Computed values

Calculations on rhombohedral antimony telluride [R-3m, rhombohedral] with MS2 yield a theoretical minimum direct band gap of 0.32 eV.
Calculations on RhGa3 [P4_2/mnm, tetragonal] with r²SCAN yield a lattice parameter along the a axis of 6.487 Å and a lattice parameter c of 6.588 Å. Experimentally, it has a = 6.481, c = 6.527 Å (powder XRD).
With vdW-DF3-opt2, we obtain for Ca3Al2Si3O12 [Ia-3d] a lattice parameter along the a axis of 11.868 Å. As measured, it has a = 11.85 Å (grossularite).
Calculations on Ba3Gd2P4S16 [Pbcn, orthorhombic] with HSEsol yield a spin magnetic moment of Gd of 6.99 μ_B.
With r2SCAN0, we obtain for 3R-zirconium dichloride [R3m, rhombohedral] a lattice parameter along the a axis of 3.385 Å and a lattice parameter c of 20.267 Å. Experiment gives it a = 3.382, c = 19.378 Å (3-layer polytype, single crystal, single-crystal X-ray diffraction).
With r2SCAN0, we obtain for B1 potassium fluoride a NAC-corrected ω_max at Γ of 331 cm^-1 and a zone-center LO phonon frequency of 331 cm^-1. Measurements on it find a zone-centre LO phonon of 326 cm⁻¹ (cubic).
Calculations on A15 Mo3Ga [Pm-3n, cubic] with r2SCAN-L yield a ΔHf of -0.16 eV per atom. Measurements on Mo3Ga (Pm-3n) find a formation enthalpy of -66.4 kJ/mol (powder, high-temperature direct synthesis calorimetry).
Calculations on PtHg2 [P4/mmm, tetragonal] with r2SCAN+rVV10 yield a mean atomic volume of 21.9 A^3/atom. Measurements on PtHg2 (P4/mmm) find a volume of 21.33 Å³/atom (diffraction).